GGA-PBEsol gives B20 manganese monogermanide ((001) biaxial strain, ε = -1.5%) a spin polarisation near the Fermi level of 8.65 %, a largest spin moment on one atom of 1.877 μB, an energy relative to the unstrained cell of 6.518 meV/atom and a mean in-plane stress, positive in tension of -4.938 GPa. In experiments on MnGe (P213), the ordered moment is 1.81 μB (for Mn, in a model of a helix of constant moment, at 1.8 K, by neutron diffraction, on a powder).
GGA-PBE predicts that Heusler TiCo$_2$Sn (4.5 GPa) (remark: doubtful: the average over energy may be far from the value at the Fermi level itself, and can even change the other way) has a spin polarisation near the Fermi level of 69.00 %.
GGA-PBE gives orthorhombic Cr$_2$PAs in Pmn2$_1$, No. 31 (uniaxial [010] strain of +3%) a spin polarisation near the Fermi level of 38.15 %, a largest spin moment on one atom of 1.008 μB and a uniaxial stress, positive in tension of 4.906 GPa.
GGA-PBE predicts that HfTiV2O8 in Cmm2 (+2.4% uniaxial strain along [100], other dimensions held) (remark: doubtful: the average over energy may be far from the value at the Fermi level itself, and can even change the other way) has a spin polarisation near the Fermi level of 94.90 %.
GGA-PBEsol gives tetragonal MnFePtCo in P4mm, No. 99 (remark: doubtful) a spin polarisation near the Fermi level of -40.24 %.
LDA gives trigonal Fe$_3$CoPtNi in P3m1, No. 156 ((0001) biaxial strain, ε = -0.75%) (remark: doubtful) a spin polarisation near the Fermi level of 19.98 %.
GGA-PBEsol predicts that monoclinic TiVO$_4$ in Pc, No. 7 ((010) in-plane biaxial strain of +3%, no out-of-plane cell relaxation) (remark: doubtful: the average over energy may be far from the value at the Fermi level itself, and can even change the other way) has a spin polarisation near the Fermi level of 84.57 %.
LDA gives orthorhombic MnFe$_2$PdNi$_8$ in Pmmm, No. 47 a spin polarisation near the Fermi level of -25.77 % and a largest spin moment on one atom of 3.005 μB.
revPBE gives cubic Nb$_3$VN$_4$ in Pm-3m, No. 221 (remark: doubtful) a spin polarisation near the Fermi level of 6.83 %.
GGA-PBE gives Ba2RuSnO6 in P4/mmm (remark: doubtful) a spin polarisation near the Fermi level of 2.54 % and a largest spin moment on one atom of 1.107 μB.
GGA-PBE predicts that RuCo2Ni in P4/mmm (remark: doubtful) has a spin polarisation near the Fermi level of 4.85 % and a largest spin moment on one atom of 1.452 μB.
GGA-PBE predicts that a nanosheet of Cr$_2$S$_2$Se (remark: doubtful: the average over energy may be far from the value at the Fermi level itself, and can even change the other way) has a spin polarisation near the Fermi level of 96.95 %.
GGA-PBEsol gives tetragonal Sr$_2$IrO$_2$S$_2$ in I4/mmm, No. 139 a spin polarisation near the Fermi level of -33.03 % and a largest spin moment on one atom of 0.405 μB.
GGA-PBEsol gives tetragonal LiMg$_6$MnO$_8$ in P4/mmm, No. 123 ((100) biaxial strain, ε = +1%) (remark: doubtful: the average over energy may be far from the value at the Fermi level itself, and can even change the other way) a spin polarisation near the Fermi level of 51.48 %.
GGA-PBE predicts that Pb2TiMnO6 in P4/mmm (remark: doubtful) has a spin polarisation near the Fermi level of 92.24 %.
GGA-PBE predicts that tetragonal Fe$_3$Pt$_2$Mn$_3$ in P-4m2, No. 115 (remark: not the ground state) has a spin polarisation near the Fermi level of -18.11 % and a largest spin moment on one atom of 3.304 μB.
GGA-PBEsol gives trigonal CdCuO$_2$ in P3m1, No. 156 (+2.4% strain along [0001], no Poisson relaxation) a spin polarisation near the Fermi level of -33.91 % and a uniaxial stress, positive in tension of 4.487 GPa.
r2SCAN+rVV10 gives tetragonal Mg$_2$CuZnO$_4$ in P4/mmm, No. 123 (at the lattice parameters of Mg$_2$CdZnO$_4$) (remark: doubtful) a spin polarisation near the Fermi level of -0.28 %.
LDA predicts that orthorhombic BaSrRu$_2$O$_6$ in Imm2, No. 44 ((001) biaxial strain, ε = +1%) has a spin polarisation near the Fermi level of 2.09 %, a largest spin moment on one atom of 0.655 μB, an energy relative to the unstrained cell of 2.028 meV/atom and a mean in-plane stress, positive in tension of 2.939 GPa.
LDA predicts that orthorhombic Co$_3$Pt$_2$Cu$_3$Al$_8$ in Pmm2, No. 25 (remark: doubtful: the smearing may have much effect on the result) has a spin polarisation near the Fermi level of 0.32 % and a largest spin moment on one atom of 0.134 μB.
GGA-PBEsol predicts that Sr2RuFeO6 in P4/mmm (remark: doubtful) has a spin polarisation near the Fermi level of 16.14 %.
GGA-PBEsol predicts that B2 TiCo in Pm-3m, No. 221 (remark: doubtful) has a spin polarisation near the Fermi level of 21.91 %.
GGA-PBE predicts that tetragonal Sr$_2$RuNbO$_6$ in P4/mmm, No. 123 ((001) biaxial strain, ε = +1%) (remark: doubtful) has a spin polarisation near the Fermi level of -48.75 %.
GGA-PBE predicts that tetragonal CaRuO$_2$S in P4/mmm, No. 123 (remark: doubtful) has a spin polarisation near the Fermi level of 18.13 % and a largest spin moment on one atom of 0.316 μB.
GGA-PBE gives tetragonal Sr$_2$RuZrO$_6$ in P4/mmm, No. 123 (8 GPa) (remark: doubtful) a spin polarisation near the Fermi level of -26.19 % and a largest spin moment on one atom of 1.327 μB.
LDA predicts that Fe2Co3Ni3 in P-4m2 (+0.5% biaxial strain in the (001) plane) has a spin polarisation near the Fermi level of -30.09 %, a largest spin moment on one atom of 2.572 μB, an energy relative to the unstrained cell of 0.351 meV/atom and a mean in-plane stress, positive in tension of 1.409 GPa.
GGA-PBE predicts that rhombohedral InFeCrO$_4$ in R3m, No. 160 has a spin polarisation near the Fermi level of -54.58 % and a largest spin moment on one atom of 3.712 μB.
GGA-PBE predicts that hexagonal RhCu in P6$_3$/mmc, No. 194 (remark: doubtful) has a spin polarisation near the Fermi level of -15.96 % and a largest spin moment on one atom of 0.225 μB.
r2SCAN+rVV10 predicts that CdBeTiPb2 in P4/nmm has a spin polarisation near the Fermi level of -10.89 % and a largest spin moment on one atom of 0.967 μB.
GGA-PBEsol predicts that tetragonal NaLiFe$_2$Bi$_2$ in P4mm, No. 99 (remark: doubtful) has a spin polarisation near the Fermi level of 25.90 %.
PW91 gives tetragonal Pb$_2$RuNbO$_6$ in P4/mmm, No. 123 (at the lattice parameters of Ba$_2$RuNbO$_6$) (remark: doubtful) a spin polarisation near the Fermi level of -57.05 %.
GGA-PBEsol predicts that Fe2Pt3Ni3 in Pmm2 has a spin polarisation near the Fermi level of -54.25 % and a largest spin moment on one atom of 3.067 μB.